DFT results

[DFT-r2SCAN] TiAl (titanium monoaluminide) (Pmma, no. 51): transverse speed of sound in a polycrystal = 4.274 km/s, elastic Debye temperature = 560.9 K
[DFT-HSE06] Ba2WO4 (I4/mmm) (remark: without LO-TO splitting): top optical phonon = 630 cm⁻¹
[DFT-r2SCAN] Al2In4As3P3 (P3m1, no. 156): hole mass (harmonic mean over directions) = 0.236 m_e
[DFT-HSE06] orthorhombic nickel monogermanide: volume = 13 Å³ per atom [measured: volume 13.40 Å³/atom (diffraction)]
[MACE-MPA-0 (machine-learned potential)] Zn4MgSeTe4 (Imm2, no. 44): volume = 29 Å³ per atom
[DFT-r2SCAN] GaMg3Sr2 (R-3m, no. 166): volume = 29 Å³ per atom
[PET-OMAD-S (machine-learned potential)] Nb3Cu (Pm-3n) (remark: without LO-TO splitting): top optical phonon = 213 cm⁻¹
[PET-OMat-S (machine-learned potential)] Ga5InSr4Si2 (Imm2, no. 44) (remark: without LO-TO splitting): top optical phonon = 275 cm⁻¹
[DFT-HSE06] ordered Ta0.5Nb0.5Bi (Pmm2, no. 25), under biaxial strain of -2% in the (010) plane: volume = 22 Å³ per atom
[OFR2] VScB4 (P6/mmm, no. 191): volume = 9 Å³ per atom
[r2SCAN+D3(BJ)] AgTa2F12 (P-1, no. 2): lowest optical phonon at the zone centre (negative if imaginary) = 47.47 cm⁻¹
[DFT-r2SCAN] alpha-tellurium(IV) oxide, uniaxial strain ε = +1.2% along [100]: static permittivity = 21 [measured: unstrained TeO2 (P41212): static permittivity 23.44 (single crystal)]
[AM05] ordered Zn0.25Hg0.75Se (Amm2, no. 38): calculated band gap = 0.0 eV
[DFT-PBEsol] Fe2AgIO6 (R3, no. 146): net moment = 0.0 μB per atom
[HSE06+D3(BJ)] SnTiS2Te2 (P3m1, no. 156): calculated band gap = 0.0 eV
[LAK] TaRuSb (F-43m): calculated band gap = 1.0 eV
[DFT-r2SCAN] In2B4N3P3 (C222, no. 21): energy of formation = -0.1 eV per atom
[PET-OMat-S (machine-learned potential)] Rh3Cu (P4/mmm, no. 123): volume = 14 Å³ per atom
[DFT-r2SCAN] RuLa2Se (R-3m, no. 166): density of states within about 0.2 eV of the Fermi level = 0.464 states/eV per atom
[SevenNet-l3i5 (machine-learned potential)] Li5AlO4 (pentalithium aluminate) (P2/m, no. 10) (remark: without LO-TO splitting): top optical phonon = 685 cm⁻¹
[r2SCAN+rVV10] Pt2HfS4Se2 (P-3m1, no. 164): energy of formation = -0.9 eV per atom
[DFT (LDA)] tetragonal silicon(IV) sulfide (I-42d, no. 122): calculated band gap = 2.6 eV
[DFT-PBEsol] AlYN2 (P3m1, no. 156): energy of formation = -1.3 eV per atom
[CAM-B3LYP] ordered K0.5Li0.5O (P63/mmc, no. 194): calculated smallest direct gap = 6.692 eV